Computed values

HSE06 hybrid DFT run on Rb₂PbI₄ (C2/m) finished: average volume per atom = 47.5 Å3/atom
DFT (PBEsol) run on BaSeWO6 (P3) finished: average volume per atom = 15.6 Å3/atom
r2SCAN meta-GGA run on LaLuTa2O8 (C2) finished: average volume per atom = 12.8 Å3/atom
vdW-DF3-opt2 run on GeSi₂ (P3̄m1), at 1.5 GPa finished: average volume per atom = 20.7 Å3/atom
r2SCAN+SOC run on Ti₃Ag (Pm3̄n), -2% biaxial strain in the (001) plane finished: average volume per atom = 16.3 Å3/atom; vs experiment: unstrained Ti3Ag (P4/mmm): volume = 17.31 Å³/atom (diffraction)
PET-OMat-S+D3(BJ) (machine-learned potential) run on GeH₃Cl (Cmc2₁) finished: average volume per atom = 15.8 Å3/atom
PET-OMAD-S (machine-learned potential) run on CaMgSbH (P4/nmm) finished: average volume per atom = 20.3 Å3/atom
DFT-LDA run on NaNCO (R3m) finished: average volume per atom = 12.9 Å3/atom; vs experiment: volume = 13.93 Å³/atom (diffraction)
MACE-MPA-0 (machine-learned potential) run on Ba₂SnGeO₆ (P2₁) finished: average volume per atom = 18.5 Å3/atom
vdW-DF run on scheelite-type BaMoO₄ (I4₁/a), -0.75% biaxial strain in the (001) plane finished: average volume per atom = 17.9 Å3/atom; vs experiment: unstrained BaMoO4 (I41/a): volume = 16.67 Å³/atom (298 K, diffraction)
DFT (PBEsol) run on Ta₂TiMo₉ (Immm) finished: average volume per atom = 15.6 Å3/atom
r2SCAN+rVV10 run on Sr₄SnTe₅ (R3̄m) finished: average volume per atom = 36.1 Å3/atom
r2SCAN+SOC run on LiTe₂S (Cm) finished: average volume per atom = 26.7 Å3/atom
PET-OMAD-S (machine-learned potential) run on Sr₂SbBr (I4₁/amd) finished: average volume per atom = 34.7 Å3/atom
DFT-LDA run on MnGaSi (I4/mmm), +2% biaxial strain in the (001) plane finished: average volume per atom = 13.1 Å3/atom
PET-OMAD-S (machine-learned potential) run on In₃Ga₂B₂Bi₇ (R3m) finished: average volume per atom = 30.6 Å3/atom
r2SCAN+D4 run on Cd₂ZnSeSTe (C2) finished: average volume per atom = 27.2 Å3/atom
PET-OMAD-S (machine-learned potential) run on Al3InGa2As2P4 (C2) finished: average volume per atom = 21.9 Å3/atom
PBE0 run on ordered KSe₀.₇₅S₀.₂₅ (P3m1) finished: average volume per atom = 33.8 Å3/atom
SevenNet-l3i5 (machine-learned potential) run on Al2TaAsO8 (Cmmm) finished: average volume per atom = 10.0 Å3/atom
PET-MAD-S 1.6 (machine-learned potential) run on Mg₂Cd₄TeSSe₄ (C2/m) finished: average volume per atom = 22.6 Å3/atom
MACE-MPA-0 (machine-learned potential) run on Ag₂SbGaO₄ (P3̄m1) finished: average volume per atom = 14.8 Å3/atom
DFT-LDA run on ordered InAs₀.₈Sb₀.₂ (R3m) finished: average volume per atom = 28.8 Å3/atom
DFT (PBEsol) run on Sr₂AuAl (R3m) finished: average volume per atom = 34.4 Å3/atom